Calculated properties

r²SCAN run on orthorhombic Li2Mg2HgCd5 (space group Amm2) finished: average volume per atom = 19.8 Å³ per atom
r²SCAN run on tetragonal K2TiGeSe4 (space group I-42m) finished: average volume per atom = 28.5 Å³ per atom
r²SCAN run on orthorhombic TlCuHgSe2 (space group Pnma) finished: average volume per atom = 24.0 Å³ per atom
r²SCAN+rVV10 run on cubic CsTlF2 (space group Fm-3m) finished: average volume per atom = 21.0 Å³ per atom
r²SCAN run on tetragonal Ir2PtBe (space group P4mm) finished: average volume per atom = 12.8 Å³ per atom
r²SCAN run on Y2MgCu2 (space group Cmmm) finished: average volume per atom = 21.9 Å³ per atom [experiment: Y2MgCu2 (P4/mbm): volume = 21.76 Å³/atom (diffraction)]
r²SCAN run on Ag2TaNbO6 (space group P21) finished: average volume per atom = 12.2 Å³ per atom
r²SCAN run on La2Ni12P5 (space group P21/m) finished: average volume per atom = 13.1 Å³ per atom
HSE06+D3 run on hexagonal KPt4Ge (space group P-6m2) finished: average volume per atom = 18.0 Å³ per atom
r²SCAN run on trigonal Ho2Cu2GaSi (space group P3m1) finished: average volume per atom = 18.5 Å³ per atom
r²SCAN run on monoclinic bismuth orthotantalate (BiTaO4) (space group C2/c) finished: average volume per atom = 13.9 Å³ per atom [experiment: BiTaO4 (Pnna): volume = 13.72 Å³/atom (diffraction)]
r²SCAN run on TbRh2In (space group Fm-3m) finished: average volume per atom = 18.0 Å³ per atom
r²SCAN run on orthorhombic TlAlO2 (space group Pna2_1) finished: average volume per atom = 15.1 Å³ per atom [experiment: TlAlO2 (R-3m): volume = 14.90 Å³/atom (diffraction)]
r²SCAN+rVV10 run on orthorhombic SrPbCl4 (space group Pmn2_1) finished: average volume per atom = 25.6 Å³ per atom
r²SCAN run on orthorhombic BaTaNbO6 (space group Pmc2_1) finished: average volume per atom = 13.9 Å³ per atom
r²SCAN run on tetragonal LiYSb2 (space group P4/nmm) finished: average volume per atom = 24.6 Å³ per atom